| Compound | Symmetry | System | Method | Remark | Highest-frequency Γ mode without LO–TO splitting [cm^-1] | experiment |
|---|---|---|---|---|---|---|
| LaCo3B4O12 | R32 | - | SevenNet-0 (machine-learned potential) | without LO-TO splitting | 1122 | - |
| monoclinic In<sub>2</sub>Hf<sub>2</sub>O<sub>7</sub> | C2/m | - | PBEsol | without LO-TO splitting | 910 | - |
| trigonal Al<sub>3</sub>P<sub>2</sub>As | P3m1 | -0.75% uniaxial strain parallel to [0001] | GFN1-xTB (tight binding) | without LO-TO splitting | 420 | - |
| marcasite-type NiAs<sub>2</sub> | - | +1.2% uniaxial strain parallel to [010] | PBEsol | without LO-TO splitting | 288 | - |
| GaAlAs2 | P3m1 | -2% biaxial strain in the (0001) plane | AM05 | without LO-TO splitting | 367 | - |
| cubic YRh<sub>3</sub>C | Pm-3m | -1.5% uniaxial strain parallel to [111] | LDA | without LO-TO splitting | 432 | - |
| tetragonal Hf<sub>2</sub>ZrNbO<sub>8</sub> | P-4m2 | - | MACE-MPA-0 (machine-learned potential) | without LO-TO splitting | 656 | - |
| tetragonal Fe<sub>2</sub>Co<sub>3</sub>Ni<sub>3</sub> | P-4m2 | - | PET-OMat-S (machine-learned potential) | without LO-TO splitting | 275 | - |
| trigonal Mo<sub>2</sub>SSe<sub>2</sub>Te | P3m1 | (0001)-plane biaxial strain: +1.5%, cell clamped out of plane | MACE-MPA-0+D3(BJ) (machine-learned potential) | without LO-TO splitting | 380 | - |
| GaNbTe2 | P-3m1 | - | PET-OMAD-S (machine-learned potential) | without LO-TO splitting | 226 | - |
| NiAs-type BaO | P63/mmc | -0.5% biaxial strain in the (0001) plane | r2SCAN | without LO-TO splitting | 435 | unstrained BaO (Fm-3m): highest zone-centre phonon = 146 cm⁻¹ (infrared TO mode) |
| cubic TiNi<sub>3</sub> | Pm-3m | in the unit cell of FeNi<sub>3</sub> | SevenNet-0 (machine-learned potential) | without LO-TO splitting | 295 | - |
| ZrPI | - | sheet, biaxial in-plane strain ε = +3% | LDA | without LO-TO splitting | 303 | - |
| cubic Ti<sub>4</sub>CN<sub>3</sub> | Pm-3m | at p = 7.5 GPa | PET-MAD-S 1.6 (machine-learned potential) | without LO-TO splitting | 595 | - |
| tetragonal SrHfO<sub>3</sub> | P4mm | - | PBEsol | without LO-TO splitting | 594 | - |
| Fe2Co3Pt | Cmmm | - | EAM (force field) | without LO-TO splitting | 319 | - |